When BaTaCoO6 (P312) is calculated with DFT-LDA, the highest spin magnetic moment among all atomic sites is 1.251 Bohr magnetons.

When MgV2P2O10 (C2/m) (-1% uniaxial strain along [010]) is calculated with GGA-PBEsol, the highest spin magnetic moment among all atomic sites is 0.671 Bohr magnetons, the strain energy per atom is 1.045 meV atom⁻¹ and the axial stress under uniaxial loading (tensile positive) is -2.774 GPa.

We ran HSE on Mn2Hg3Se2Te3 (C2/m) and found that its highest spin magnetic moment among all atomic sites is 3.994 Bohr magnetons.

When Mg3MnO4 (Pmmm) is calculated with HISS, the highest spin magnetic moment among all atomic sites is 4.387 Bohr magnetons.

When V2InO6 (C2/m) ((001) in-plane biaxial strain of +2.25%) is calculated with HSE, the highest spin magnetic moment among all atomic sites is 0.586 Bohr magnetons.

When Ag2FeCuP2O8 (P-4) (-1.5% uniaxial strain along [001]) is calculated with revPBE0 (remark: doubtful: it relaxed to a cell whose proportions differ from the given one's by over 8%), the highest spin magnetic moment among all atomic sites is 3.556 Bohr magnetons, the strain energy per atom is 0.210 meV atom⁻¹ and the axial stress under uniaxial loading (tensile positive) is -0.264 GPa.

When BaMnSb2 (P4/nmm) (at the lattice parameters of SrMnSb2) is calculated with HSE, the highest spin magnetic moment among all atomic sites is 4.413 Bohr magnetons. In the lab, BaMnSb2 (I4/mmm) shows an ordered moment of 3.95 μB (for Mn, at 4 K, by neutron diffraction, on a single crystal).

We ran BEEF-vdW on CuGeF4 (C2/c) (under 3 GPa pressure) and found that its highest spin magnetic moment among all atomic sites is 0.694 Bohr magnetons.

We ran HISS on DyCsSe2 (R-3m) and found that its highest spin magnetic moment among all atomic sites is 4.853 Bohr magnetons.

When Mn3Se4 (P6_3/m) (magnetic ordering: ferromagnetic) is calculated with HSE, the highest spin magnetic moment among all atomic sites is 4.343 Bohr magnetons.

We ran HSE on K2BaMnV2O8 (P-3m1) (+2% biaxial strain in (11-20), no Poisson relaxation) and found that its highest spin magnetic moment among all atomic sites is 4.565 Bohr magnetons.

We ran LDA+U on NaPuCO5 (P6_3/mmc) and found that its highest spin magnetic moment among all atomic sites is 2.350 Bohr magnetons.